{"formula": "hexagonal nickel selenide", "sg": "P63/mmc", "xc": "PET-OMat-S (machine-learned potential)", "mean atomic volume [Å3/atom]": 15.4, "lab value": "volume 15.51 Å³/atom (diffraction)"}